crystal, symmetry, case, method, remark, result, experiment
ordered Cd₀.₂₅Hg₀.₇₅Se, "Pmn2₁, #31", "I replacing Se (I_Se) (site 1 of 3), site fraction 1/16", DFT (LDA), doubtful: it includes the strain energy of another functional's geometry, energy of substitution 0.0 eV, -
cesium hexafluoroaurate, "R3̄m, #166", "(112̄0) surface, thickness t = 4.0 Å", r²SCAN+rVV10, -, IP 9.0 eV, -
SnGeSi10, Pmm2, "As substituting for Si (site 7 of 10), 1 in 20", DFT-HSE06, doubtful: it includes the strain energy of another functional's geometry, energy of substitution 0.5 eV, -
PtPd₂Al, "I4/mcm, #140", "Ga replacing Pt (Ga_Pt), site fraction 1/8", DFT-r2SCAN, -, lattice constant a 5.440 Å; c 7.881 Å; average nearest-neighbor distance at the 12-coordinate dopant site 2.751 Å; change in average atomic volume 0.096 %, -
TiWNi₂Si₂, "P2₁/m, #11", "(010) surface, thickness t = 9.0 Å", SevenNet-0 (machine-learned potential), -, E_surf 2.0 J m-2, -
SrVZnF₆, "P312, #149", "(112̄0) surface, thickness t = 5.4 Å", r²SCAN+rVV10, -, IP 3.8 eV, -
Ti4Ta3VN4, I4mm, -, PBEsol+DMFT, -, theoretical VBM–CBM gap 0.0 eV, -
MnHgSe₂, "P6₃/mmc, #194", "neutral Se vacancy (V_Se), 32-site supercell", DFT-r2SCAN, -, density of states within about 0.4 eV of the Fermi energy 0.231 states/eV per atom; spin polarization near the Fermi level 59.79 %; total spin magnetic moment of the cell 26.03 μB; maximum site-projected spin moment 3.793 μB, -
B2 AlPd, -, "bismuth substituting for aluminum, 1 of 16 replaced", r²SCAN+SOC, -, density of states within about 0.4 eV of the Fermi energy 0.312 states/eV per atom, -
Ca₂PF, "Pmmn, #59", "(010) surface, thickness t = 4.2 Å", DFT (LDA), -, IP 2.3 eV, -
Zr₄CuC₂N, "R3̄m, #166", "(112̄0) surface, thickness t = 4.9 Å", DFT-r2SCAN, -, E_surf 2.6 J m-2, -
tetragonal dichromium boride, -, "Te replacing B (Te_B), site fraction 1/8", DFT-r2SCAN, -, density of states within about 0.4 eV of the Fermi energy 0.835 states/eV per atom, -
LaCoPdSb₂, "P4/nmm, #129", "(110) surface, thickness t = 6.8 Å", DFT-PBEsol, -, E_surf 1.1 J m-2, -
GdCu₄In, "F4̄3m, #216", -, HSE12s, doubtful, maximum site-projected spin moment 6.952 μB, "ordered moment 6.9 μB (for Gd, 2 K, hot-neutron powder diffraction)"
ZrNbNiP, "P2₁/m, #11", "(010) surface, thickness t = 8.9 Å", r²SCAN+rVV10, -, theoretical VBM–CBM gap 0.0 eV, -
americium(III) chloride, "P6₃/m, #176", "(101̄0) surface, thickness t = 12.7 Å", GAM, doubtful: it includes the strain energy of another functional's geometry, E_surf 0.0 J m-2, -
HfIr₃B₄, "P3̄, #147", "neutral Ir vacancy (V_Ir), 48-site supercell", DFT-r2SCAN, -, density of states within about 0.4 eV of the Fermi energy 0.224 states/eV per atom, -
ordered LaIn₀.₅Ga₀.₅, "P4/mmm, #123", "(110) surface, thickness t = 8.0 Å", optB88-vdW, -, vacuum work function 3.6 eV, -
SnAsTe₃, "R3m, #160", "2D form, 1-layer slab", rVV10, -, E_form 0.0 eV atom⁻¹, -
Mg₂Au₄AgAl, "R3̄m, #166", "(112̄0) surface, thickness t = 6.8 Å", DFT-r2SCAN, -, E_surf 0.9 J m-2, -
famatinite Cu₃SbS₄, -, "Ga replacing Cu (Ga_Cu) (site 2 of 2), site fraction 1/12", SOGGA, -, density of states within about 0.4 eV of the Fermi energy 0.369 states/eV per atom, -
NbCu₂Zn₃, "P4/mmm, #123", -, DFT-HSE06, -, theoretical VBM–CBM gap 0.0 eV, -
Zr₄NS, -, "(110)-oriented film, ~8 Å thick ({100} of the parent tetragonal lattice), outermost S replaced by Te", DFT-PBEsol, -, ⟨d_NN⟩ 2.315 Å; separation of the outermost nuclei along the surface normal 8.321 Å; first-neighbor distance from a substitutional site to the film's host atoms 3.016 Å, -
FeIr₄Co₃, "C2/m, #12", "Ni replacing Ir (Ni_Ir), site fraction 1/16", DFT-r2SCAN, "doubtful: the cells may be in different spin or electronic states, so their differences needn't come from the stated change", c 7.637 Å; change in average atomic volume -1.778 %, -